First-principles data

At the r2SCAN level, VNb [#65] (same cell size and shape as TaNb) shows a density of states within about 0.2 eV of the Fermi level of 1.975 states/eV per atom and a mean Fermi velocity of 3.511 10⁵ m/s. According to PBEsol, A15-type V₃Ge (sheared by +3.6% between the [001] and [110] axes) has a lowest optical phonon at the zone centre (negative if imaginary) of 136.9 cm⁻¹. According to rSCAN, Ca₂MgTeO₆ [#12] (remark: doubtful: it includes the strain energy of another functional's geometry) has a formation energy of -2.60 eV per atom. At the HSE03 level, Al₄NP₂Sb [#115] shows a theoretical band gap of 0.63 eV. According to r²SCAN+D3(BJ)-ATM, BaCdPt2Ga [I-4m2] has a volume of 22.3 Å³ per atom. According to BLYP, TiTa₃Nb₂N₆ [#155] has a formation energy of -1.33 eV per atom. According to PBEsol, ZrPdSn [#216] ((111) plane strained biaxially by -1%) (remark: without LO-TO splitting) has a highest zone-center phonon of 207 cm⁻¹. At the PBEsol level, Ta₂MoC₂Si [#107] shows a lowest optical phonon at the zone centre (negative if imaginary) of 92.48 cm⁻¹. According to TM, 3R-molybdenum(IV) telluride (biaxially strained by +3% in the (0001) plane, cell otherwise fixed) has a theoretical smallest direct gap of 0.864 eV. Experimentally, unstrained MoTe2 (P63/mmc) has a smallest direct gap of 1.03 eV (room-temperature photoluminescence). At the r²SCAN+D3(BJ) level, Zr₄P₂Se₃S [#6] shows a lattice constant a of 6.433 Å, a lattice constant b of 3.716 Å, a lattice constant c of 9.414 Å, a density of 5.271 g/cm³, a mean distance to the nearest neighbour of 2.628 Å and a β of the conventional cell of 103.1 °. According to PBEsol, Na₂PdH₆ [#225] has a formation energy of -0.24 eV per atom. At the HSE06 level, Sr2Sn [Fm-3m] shows a theoretical band gap of 0.92 eV. At the PBEsol level, CuAlW₂O₈ [#15] shows a transverse speed of sound in a polycrystal of 3.064 km/s and an elastic Debye temperature of 468.5 K. According to r²SCAN+D3(BJ), ZrPt3S8 [P-3m1] has a volume of 19.9 Å³ per atom. According to WC, Ba₂Ni₃ [#164] (remark: doubtful) has a density of states within about 0.2 eV of the Fermi level of 1.010 states/eV per atom. At the DD-r²SCANH level, K₄InI₃Br₂ [#12] shows a theoretical band gap of 4.63 eV. At the r2SCAN level, Ba3InO [Pm-3m] shows a lattice constant a of 5.504 Å, a density of 5.406 g/cm³, a mean distance to the nearest neighbour of 2.980 Å and a mean distance from O to its 6 nearest neighbours of 2.752 Å. At the r2SCAN level, Rb₂InScS₄ [#164] (remark: without LO-TO splitting) shows a highest zone-center phonon of 348 cm⁻¹. At the HSE06 level, InGa₂Al₃Sb₆ [#156] (at a pressure of 3 GPa) shows a change in volume of -4.939 %. At the HSE12 level, VMo [Pm-3m] (remark: doubtful: it includes the strain energy of another functional's geometry) shows an energy of mixing from Mo and V in the Im-3m structure of -154.4 meV/atom. At the HSE06 level, SrMo₂Si₂C [#123] shows a lowest optical phonon at the zone centre (negative if imaginary) of 140.8 cm⁻¹. At the HSE06 level, Rb₂CuAuO₄ [#38] shows a formation energy of -0.82 eV per atom. According to TM, Y₃Sb₂Se [#164] has a density of states within about 0.2 eV of the Fermi level of 0.292 states/eV per atom. According to PBEsol, Sr₃ZnGe₃Si₂ [#189] has a formation energy of -0.33 eV per atom. According to HSE06, Tl₃H₂F [#71] (at a pressure of 1.5 GPa) (remark: without LO-TO splitting) has a highest zone-center phonon of 627 cm⁻¹. According to PBEsol, ScHf₃Nb₂ [#189] has a density of states within about 0.2 eV of the Fermi level of 1.200 states/eV per atom, a Drude plasma energy (mean over directions) of 2.748 eV, a Drude plasma energy (in the basal plane) of 2.772 eV, a Drude plasma energy (along c) of 2.700 eV, a resistivity times mean free path, ρλ (mean over directions) of 15.35 10⁻¹⁶ Ω m² and a resistivity times mean free path, ρλ (in the basal plane) of 15.59 10⁻¹⁶ Ω m². At the LDA level, Al₃P₂As [#119] ((001) plane strained biaxially by +1%) shows a theoretical smallest direct gap of 1.753 eV. According to HSE06, K₃TeO₄Cl [#215] has a density of 2.687 g/cm³, a mean distance to the nearest neighbour of 2.319 Å, a lattice constant a of 5.970 Å and a mean distance from the K site to its 6 nearest neighbours of 2.949 Å. According to HISS+SOC, W₃Cr₅ [#123] (same cell size and shape as V₃Cr₅) has a theoretical band gap of 0.00 eV. At the rVV10 level, Hf2SSeTe2 [P3m1] shows a density of states within about 0.4 eV of the Fermi level of 0.271 states/eV per atom, a shear modulus (Hill average) of 20.57 GPa, a Young's modulus (Hill average) of 51.06 GPa, an elastic constant C11 of 93.99 GPa, an elastic constant C12 of 20.34 GPa and an elastic constant C13 of 12.58 GPa. According to PET-OMat-S (machine-learned potential), MgCdSe2 [P4/mmm] (remark: without LO-TO splitting) has a highest zone-center phonon of 167 cm⁻¹. According to LDA, Sr₂CaMgO₄ [#119] (remark: doubtful: it includes the strain energy of another functional's geometry) has an energy of mixing from SrCaO2 and SrMgO2 in the I41/amd structure of 24.97 meV/atom.